First-principles data

CoNiSi<sub>4</sub> (P4/mmm), at 6 GPa | GFN1-xTB (tight binding) (remark: without LO-TO splitting) | maximum zone-center phonon frequency (no LO-TO splitting) 391 cm-1
LuN (Fm-3m) | PET-OMAD-S (machine-learned potential) (remark: without LO-TO splitting) | maximum zone-center phonon frequency (no LO-TO splitting) 335 cm-1; vs experimental value: LuN (Fm-3m): highest zone-centre phonon 273 cm⁻¹ (film, far-infrared FTIR)
InScO3 (R3m) | SevenNet-0+D3(BJ) (machine-learned potential) (remark: without LO-TO splitting) | maximum zone-center phonon frequency (no LO-TO splitting) 578 cm-1
AlAs (aluminum arsenide) (F-43m), on the lattice of AlP | DFT (PBE) (remark: without LO-TO splitting) | maximum zone-center phonon frequency (no LO-TO splitting) 398 cm-1; vs experimental value: unstrained AlAs (zinc blende, F-43m): highest zone-centre phonon 363 cm⁻¹ (Raman)
PbSi3C4 (P3m1), -0.75% uniaxial strain along [11-20] | GFN1-xTB (tight binding) (remark: without LO-TO splitting) | maximum zone-center phonon frequency (no LO-TO splitting) 861 cm-1
anatase-type tin dioxide, -1.5% biaxial strain in the (100) plane | DFT (PBEsol) (remark: without LO-TO splitting) | maximum zone-center phonon frequency (no LO-TO splitting) 770 cm-1; vs experimental value: unstrained SnO2 (rutile (cassiterite), P42/mnm): highest zone-centre phonon 773 cm⁻¹ (Raman)
Ga<sub>2</sub>O<sub>6</sub>SrTi (P4/mmm) | MACE-MPA-0 (machine-learned potential) (remark: without LO-TO splitting) | maximum zone-center phonon frequency (no LO-TO splitting) 767 cm-1
N<sub>2</sub>ScY (I4<sub>1</sub>/amd) | PET-OMat-S+D3(BJ) (machine-learned potential) (remark: without LO-TO splitting) | maximum zone-center phonon frequency (no LO-TO splitting) 487 cm-1
tetragonal cesium superoxide | r2SCAN meta-GGA (remark: without LO-TO splitting) | maximum zone-center phonon frequency (no LO-TO splitting) 1192 cm-1; vs experimental value: highest zone-centre phonon 1137 cm⁻¹ (300 K, Raman)
InP (indium phosphide) (I4/mcm) | MACE-MPA-0 (machine-learned potential) (remark: without LO-TO splitting) | maximum zone-center phonon frequency (no LO-TO splitting) 245 cm-1; vs experimental value: InP (zinc blende, F-43m): highest zone-centre phonon 302 cm⁻¹ (confocal micro-Raman)
Li<sub>2</sub>NbO<sub>6</sub>Os (R3) | SevenNet-0 (machine-learned potential) (remark: without LO-TO splitting) | maximum zone-center phonon frequency (no LO-TO splitting) 751 cm-1
CaFe<sub>2</sub>O<sub>4</sub> (calcium ferrite) (I4<sub>1</sub>/amd) | PET-OMat-S (machine-learned potential) (remark: doubtful: it relaxed to a cell whose proportions differ from the given one's by over 8%; without LO-TO splitting) | maximum zone-center phonon frequency (no LO-TO splitting) 643 cm-1; vs experimental value: CaFe2O4 (Pnma): highest zone-centre phonon 661 cm⁻¹ (single crystal, 20 K, polarized Raman scattering)